β-Fe2O3: calculated and measured properties

Band gap. Calculations give 0.39 eV with DFT-r2SCAN, 0.00 eV with AM05, 0.74 eV with LAK, 2.12 eV with r2SCAN+U, 3.79 eV with PBEsol+DMFT, 3.08 eV with DFT-HSE06, 0.00 eV with OFR2, 0.00 eV with PBEsol+SOC and 0.00 eV with DFT (LDA). In the lab it is 1.9 eV (β).

Lattice constant a. Calculations give 9.448 Å with DFT-r2SCAN. Measurements give 9.4 Å (β) and 9.404 Å (β, cubic).

Highest zone-center phonon (calculated without LO-TO splitting). Calculations give 663 cm⁻¹ with r2SCAN+U, 655.3 cm⁻¹ with DFT-r2SCAN and 519.1 cm⁻¹ with SevenNet-0 (machine-learned potential). Experiment gives 635 cm⁻¹ (powder, Raman).